formula; symmetry; case; theory; remark; result; observed
Y2O3; C2/m; -; PBEsol; -; "theoretical density 5.659 g/cm³; ⟨d_NN⟩ 2.257 Å; cell length a 6.297 Å; b 3.637 Å; c-axis length 5.786 Å; conventional-cell β 90.02 °"; Y2O3 (cubic, Mn2O3 type, Ia-3): density 5.01 g/cm³ (X-ray cell dimensions)
BaY2S2Se2; Cccm; -; r2SCAN; -; "theoretical density 3.965 g/cm³; ⟨d_NN⟩ 2.741 Å; cell length a 7.310 Å; b 11.45 Å; c-axis length 10.75 Å; mean Y-site bond distance (CN = 4) 2.693 Å"; -
antifluorite Ca2Si; -; uniaxially strained by +4.5% along [001]; r2SCAN; -; "theoretical density 1.889 g/cm³; ⟨d_NN⟩ 3.140 Å; distance from calcium to the closest atom in its first coordination shell 3.140 Å; longest Ca bond length in the first coordination shell 3.140 Å; average Poisson strain -0.558 %"; unstrained Ca2Si (Pnma): density 2.12 g/cm³ (X-ray)
LaYO2H2; P-4m2; superlattice, 1/1 stacking; r2SCAN; -; "theoretical density 5.294 g/cm³; ⟨d_NN⟩ 2.339 Å; cell length a 3.861 Å; c-axis length 5.509 Å; mean separation ⟨d⟩ between lanthanum and its 8 closest neighbors 2.415 Å; mean separation ⟨d⟩ between yttrium and its 8 closest neighbors 2.330 Å"; -
CaAl2Se4; I-4; -; r2SCAN; -; "theoretical density 3.639 g/cm³; ⟨d_NN⟩ 2.466 Å; cell length a 6.576 Å; c-axis length 8.651 Å; mean Ca-site bond distance (CN = 4) 2.945 Å"; -
CsLiCdSe2; I-4m2; -; r2SCAN; -; "theoretical density 4.725 g/cm³; ⟨d_NN⟩ 2.901 Å; cell length a 4.407 Å; c-axis length 14.85 Å; mean Se-site bond distance (CN = 4) 2.672 Å"; -
Ti2SiO6; P-31m; -; HSE06; -; "theoretical density 4.461 g/cm³; ⟨d_NN⟩ 1.849 Å; cell length a 4.791 Å; c-axis length 4.116 Å; mean Si-site bond distance (CN = 6) 1.822 Å"; -
CdHgMn2Te4; P3m1; -; HSE06; not the ground state; "theoretical density 5.674 g/cm³; ⟨d_NN⟩ 2.799 Å; cell length a 4.594 Å; c-axis length 14.94 Å; mean Mn-site bond distance (CN = 4) 2.786 Å"; -
LiIBr2; P63/mmc; -; r2SCAN; -; "theoretical density 3.866 g/cm³; ⟨d_NN⟩ 2.742 Å; cell length a 4.224 Å; c-axis length 16.32 Å; mean Li-site bond distance (CN = 6) 2.790 Å"; -
Sb2Se3; P-3m1; -; r2SCAN+D3(BJ); -; "theoretical density 5.789 g/cm³; ⟨d_NN⟩ 2.826 Å; cell length a 4.018 Å; c-axis length 9.854 Å; mean Sb-site bond distance (CN = 6) 2.886 Å"; Sb2Se3 (Pnma): density 5.81 g/cm³ (300 K)
Cs2Au2Te5Se; C2; -; r2SCAN; -; "theoretical density 5.877 g/cm³; ⟨d_NN⟩ 2.841 Å; cell length a 7.132 Å; b 13.51 Å; c-axis length 8.323 Å; conventional-cell β 104.0 °"; -
Pb3Ge2Sn; Imm2; -; r2SCAN; -; "theoretical density 7.190 g/cm³; ⟨d_NN⟩ 2.745 Å; cell length a 4.413 Å; b 4.613 Å; c-axis length 20.09 Å; mean Pb-site bond distance (CN = 4) 2.887 Å"; -
RuGa2; Fddd; -; r2SCAN; -; "theoretical density 9.503 g/cm³; ⟨d_NN⟩ 2.558 Å; cell length a 4.728 Å; b 8.190 Å; c-axis length 8.684 Å; mean Ga-site bond distance (CN = 10) 2.665 Å"; a = 8.19, c = 8.712 Å (orthorhombic TiSi2 type, ceramic, powder XRD, on the paper's own axes)
Zn3CdC4N8; R-3m; -; r2SCAN; -; "theoretical density 4.318 g/cm³; ⟨d_NN⟩ 1.476 Å; cell length a 6.644 Å; c-axis length 14.14 Å; mean separation ⟨d⟩ between cadmium and its 6 closest neighbors 2.329 Å; mean separation ⟨d⟩ between zinc and its 6 closest neighbors 2.195 Å"; -
CdZn3Te3S; Amm2; -; r2SCAN; -; "theoretical density 5.420 g/cm³; ⟨d_NN⟩ 2.519 Å; cell length a 4.294 Å; b 8.521 Å; c-axis length 12.11 Å; mean separation ⟨d⟩ between sulfur and its 4 closest neighbors 2.482 Å"; -
Ca4As2ClBr; P2/m; -; r2SCAN; -; "theoretical density 3.209 g/cm³; ⟨d_NN⟩ 2.949 Å; cell length a 7.341 Å; b 4.289 Å; c-axis length 7.428 Å; conventional-cell β 109.7 °"; -
SnZn3SeTe3; R3m; -; PBEsol; -; "theoretical density 6.274 g/cm³; ⟨d_NN⟩ 2.667 Å; cell length a 4.142 Å; c-axis length 41.50 Å; mean first-shell distance at the Zn site 2.789 Å"; -
MoS3; Imma; -; r2SCAN; -; "theoretical density 4.130 g/cm³; ⟨d_NN⟩ 2.232 Å; cell length a 6.842 Å; b 8.021 Å; c-axis length 5.631 Å; mean first-shell distance at the S site 2.232 Å"; -
BaCaGe2O6; Fm-3m; -; r2SCAN; -; "theoretical density 6.184 g/cm³; ⟨d_NN⟩ 2.074 Å; cell length a 7.661 Å; mean Ca-site bond distance (CN = 12) 2.709 Å"; -
Ti2CrN; P-3m1; -; PBEsol; -; "theoretical density 5.592 g/cm³; ⟨d_NN⟩ 2.220 Å; cell length a 2.895 Å; c-axis length 13.24 Å; mean Ti-site bond distance (CN = 3) 2.069 Å"; -
TaTi2S5Se; P3m1; -; rVV10; -; "theoretical density 4.713 g/cm³; ⟨d_NN⟩ 2.487 Å; cell length a 3.391 Å; c-axis length 18.25 Å; mean Ti-site bond distance (CN = 6) 2.494 Å"; -
Pb7S5Se2; R3m; -; PBEsol; -; "theoretical density 7.433 g/cm³; ⟨d_NN⟩ 2.751 Å; cell length a 5.016 Å; c-axis length 54.41 Å; mean Pb-site bond distance (CN = 4) 2.863 Å"; -
AlB2; P6/mmm; -; r2SCAN; -; "theoretical density 3.182 g/cm³; ⟨d_NN⟩ 1.945 Å; cell length a 2.993 Å; c-axis length 3.269 Å; mean separation ⟨d⟩ between aluminum and its 12 closest neighbors 2.379 Å"; density 3.19 g/cm³ (298 K), a = 3.006, c = 3.247 Å (AlB2 type)
C4Ge3Si3; Imm2; -; r2SCAN; -; "theoretical density 4.119 g/cm³; ⟨d_NN⟩ 1.985 Å; cell length a 2.964 Å; b 3.093 Å; c-axis length 30.80 Å; mean C-site bond distance (CN = 4) 1.864 Å"; -
Ti2Ta2Mn; Fmmm; -; PBEsol; -; "theoretical density 10.94 g/cm³; ⟨d_NN⟩ 2.658 Å; mean separation ⟨d⟩ between tantalum and its 14 closest neighbors 3.067 Å"; -
Mg5HgS2Te4; P3m1; -; HSE06; -; "theoretical density 4.128 g/cm³; ⟨d_NN⟩ 2.633 Å; cell length a 4.423 Å; c-axis length 21.29 Å; mean Mg-site bond distance (CN = 4) 2.682 Å"; -
ZnCdTe2; P-4m2; superlattice, 1/1 stacking; r2SCAN; -; "theoretical density 5.655 g/cm³; ⟨d_NN⟩ 2.708 Å; cell length a 4.462 Å; c-axis length 6.387 Å; mean separation ⟨d⟩ between cadmium and its 4 closest neighbors 2.821 Å; mean separation ⟨d⟩ between zinc and its 4 closest neighbors 2.670 Å"; -
NbRhPb; F-43m; -; r2SCAN; -; "theoretical density 10.97 g/cm³; ⟨d_NN⟩ 2.706 Å; cell length a 6.249 Å; mean Rh-site bond distance (CN = 8) 2.706 Å"; -
VHfCN; I-4m2; -; r2SCAN; -; "theoretical density 9.981 g/cm³; ⟨d_NN⟩ 2.137 Å; cell length a 4.390 Å; c-axis length 8.819 Å; mean V-site bond distance (CN = 6) 2.202 Å"; -
Pd2ZnAl; P4/mmm; -; r2SCAN; -; "theoretical density 9.011 g/cm³; ⟨d_NN⟩ 2.621 Å; cell length a 3.024 Å; c-axis length 6.152 Å; mean Zn-site bond distance (CN = 12) 2.781 Å"; -
ScGaO3; P63/mmc; -; PBEsol; -; "theoretical density 4.932 g/cm³; ⟨d_NN⟩ 1.966 Å; cell length a 3.286 Å; c-axis length 11.72 Å; mean Sc-site bond distance (CN = 6) 2.134 Å"; -
La6Sn2ON; Fm-3m; -; r2SCAN; -; "theoretical density 6.954 g/cm³; ⟨d_NN⟩ 2.741 Å; cell length a 10.17 Å; mean separation ⟨d⟩ between oxygen and its 6 closest neighbors 2.562 Å; mean separation ⟨d⟩ between nitrogen and its 6 closest neighbors 2.522 Å"; -